## CdF$_6$Pt (R$\bar{3}$m)
PBE+D3(BJ) results
volume: 15.1 Å³/atom
measured: CdF6Pt (R-3): volume = 13.82 Å³/atom (diffraction)

## vacancy-ordered double perovskite dicesium tin hexaiodide
r²SCAN+D3(BJ)-ATM results
volume: 44.6 Å³/atom
measured: volume = 43.67 Å³/atom (293 K, diffraction)

## Al$_3$PbPd$_4$ (R3)
DFT (r2SCAN) results
density: 9.269 g/cm³
mean distance to the nearest neighbour: 2.564 Å
lattice constant a: 7.074 Å
lattice constant c: 8.852 Å
mean distance from the Pb site to its 13 nearest neighbours: 2.942 Å

## hcp Sc (P63/mmc)
PW91 results
density of states within about 0.2 eV of the Fermi level: 1.992 states/eV per atom
mean Fermi velocity: 2.361 10⁵ m/s

## AuCsSe (Cmcm), +1.2% uniaxial strain along [100]
DFT-PBE results
energy relative to the unstrained cell: 0.437 meV/atom
uniaxial stress, positive in tension: 0.318 GPa

## HfSnO4 (Cmmm), at 2.5 GPa
WC results
calculated smallest direct gap: 2.394 eV

## F$_2$STa (P4/mmm)
DFT-PBE results
density of states within about 0.2 eV of the Fermi level: 0.451 states/eV per atom
mean Fermi velocity: 5.123 10⁵ m/s

## Ga6AsN5 (P31m), -1.2% biaxial strain in the (0001) plane
DFT-PBEsol results
lattice constant a: 5.673 Å
lattice constant c: 5.425 Å
density: 6.186 g/cm³
mean distance to the nearest neighbour: 1.981 Å
shortest distance from Ga to its first shell of neighbours: 1.920 Å
longest distance from Ga to its first shell of neighbours: 2.016 Å

## Fe$_2$NiPt (Cmmm), +3% biaxial strain in the (010) plane
DFT (r2SCAN) results
density of states within about 0.2 eV of the Fermi level: 0.657 states/eV per atom
mean Fermi velocity: 4.349 10⁵ m/s
spin polarisation near the Fermi level: -61.76 %
largest spin moment on one atom: 3.093 μB

## Co$_2$PdSi$_6$ (P$\bar{3}$m1)
PET-OMat-S (machine-learned potential) results
shear modulus (Hill average): 46.07 GPa
Young's modulus (Hill average): 124.6 GPa
elastic constant C11: 206.9 GPa
elastic constant C12: 109.1 GPa
elastic constant C13: 113.7 GPa
elastic constant C33: 179.7 GPa

## magnesium germanium nitride (P3m1)
PBEsol+D3 results
remark: doubtful: it includes the strain energy of another functional's geometry
formation energy: -0.53 eV/atom

## AgGeY (P$\bar{6}$2m), -3% uniaxial strain along [11-20], other dimensions held
DFT (r2SCAN) results
energy relative to the unstrained cell: 10.10 meV/atom
uniaxial stress, positive in tension: -5.196 GPa